Simulation summary

formula & symmetry & system & expt. & method & volume in PBEsol [Å³ per atom] & formation energy in PBEsol [eV per atom] \\
\hline
CrB-type calcium monosilicide & Cmcm, orthorhombic & compare: elements & volume = 24.22 Å³/atom (diffraction), formation enthalpy = -99.21 kJ/mol (powder, 298 K, Knudsen effusion mass spectrometry and microbalance) & DFT (PBEsol) & 23.01 & -0.588 \\